{"formula": "YBi2ScO6", "sg": "P1", "xc": "HSE06", "median energy of optical transitions [eV]": 7.529}
{"formula": "HgS(110)", "sg": "P4₂/mnm", "case": "12.7 Å slab", "xc": "HSE06", "CBM depth below vacuum [eV]": 4.96}
{"formula": "TiAuAl", "sg": "F-43m", "case": "Pb substituting for Al, 1 in 8", "xc": "r2SCAN", "energy of substitution [eV]": 1.53}
{"formula": "AgSe₂NbO₇", "sg": "Cmcm", "case": "Bi_{Se} defect, 1 of 8 replaced", "measured": "undoped AgSe2NbO7 (Cmcm): band gap = 3.12 eV (powder, 295 K, diffuse reflectance)", "xc": "HSE06+D3(BJ)", "calculated widest gap in the density of states around E_F [eV]": 1.728, "calculated E_LUMO − E_HOMO [eV]": 1.009, "net μ_spin per cell [Bohr magnetons]": 1, "maximum atom-resolved spin moment [Bohr magnetons]": 0.317}
{"formula": "FeRh₄ZnIn₂", "sg": "P4/mmm", "xc": "SOGGA", "D(E) averaged from about 0.4 eV below to about 0.4 eV above E_F [states/eV per atom]": 0.455, "spin polarization near the Fermi level [%]": -43.91, "maximum atom-resolved spin moment [Bohr magnetons]": 3.235}
{"formula": "2H-NbS₂", "xc": "HSE06", "remark": "doubtful: a missing or small moment may come from starting with too little spin, or none", "D(E) averaged from about 0.4 eV below to about 0.4 eV above E_F [states/eV per atom]": 0.613}
{"formula": "WRu₂Si", "case": "slab model of the (110) surface, around 8 Å in thickness, indices relative to the ordered structure's axes, outermost Ru exchanged for Fe", "xc": "HSE06", "D(E) averaged from about 0.2 eV below to about 0.2 eV above E_F [states/eV per atom]": 0.314, "spin polarization near the Fermi level [%]": -3.13, "maximum atom-resolved spin moment [Bohr magnetons]": 2.812}
{"formula": "TiSe₂", "sg": "R3̄m", "case": "2D form, 3L", "measured": "TiSe2 (normal phase, 2 trilayers, P-3m1): band gap = 0.05 eV (few layers, film, 2 layers, 300 K, ARPES lineshape fitting)", "xc": "LDA", "calculated VBM–CBM gap [eV]": 0.00}
{"formula": "Ca₃PdCu", "sg": "P2₁/m", "xc": "r2SCAN", "cell volume per atom [Å^3/atom]": 25.9}
{"formula": "NpI₃(0001)", "sg": "P6₃/m", "case": "9.1 Å slab", "xc": "r2SCAN", "remark": "not the ground state", "ionisation energy [eV]": 6.14}
{"formula": "InSnCrF₆", "sg": "P3", "case": "2D form, 1-layer-thick film", "xc": "HSE06", "remark": "doubtful", "ionisation energy [eV]": 8.65}
{"formula": "Mo₂GaC", "case": "slab model of the (101̄0) surface, thickness of about 8 Å, with substitution of the outermost Ga by Sn", "xc": "HISS", "calculated VBM–CBM gap [eV]": 0.00}